Calculated properties

As measured, GaAsO4 (P3121) has a formation enthalpy of -240.6 kcal/mol (298 K). alpha-quartz-type GaAsO$_4$ was studied in rVV10, where its formation enthalpy equals -1.52 eV per atom.

As measured, CsCeCdSe3 (Cmcm) has a volume of 32.91 Å³/atom (153 K, diffraction). CsCeCdSe$_3$ (#63) was studied in revPBE+D3, where its V/N equals 32.5 Å^3/atom.

In experiments on CaMn2O4 (Pbcm), the ordered moment is 3.6 μB (orthorhombic, for Mn, 4.2 K). CaMn2O4 (Pbcm) was studied in DFT (PBEsol), where its spin magnetic moment of Mn equals 2.96 μB.

Experiment gives As2S3 (P21/c) a formation enthalpy of -96.2 kJ/mol (orpiment, 298.15 K). orpiment (As$_2$S$_3$) (#14) was studied in RPBE, where its formation enthalpy equals -0.12 eV per atom.

EuSe2 (I4/mcm) was studied in r²SCAN+D4, where its spin magnetic moment of Eu equals 6.80 μB.

Within DFT (r2SCAN), alpha-Ce$_3$Al is found to have a cohesive energy of 4.09 eV per atom.

Experimentally, MoN (P63mc) has a bulk modulus of 345 GPa (powder, synchrotron X-ray diffraction in a diamond anvil cell). delta3-MoN was studied in revPBE+D3, where its bulk modulus equals 362 GPa.

helvine (Be$_3$Mn$_4$Si$_3$O$_{12}$S) was studied in BEEF-vdW, where its isotropic shear modulus equals 45.7 GPa, its polycrystalline Young's modulus E equals 120 GPa, its Poisson coefficient ν in the isotropic approximation equals 0.316, its elastic stiffness coefficient c$_{11}$ equals 158 GPa, its elastic stiffness coefficient c$_{12}$ equals 84.1 GPa and its elastic stiffness coefficient c$_{13}$ equals 84.1 GPa.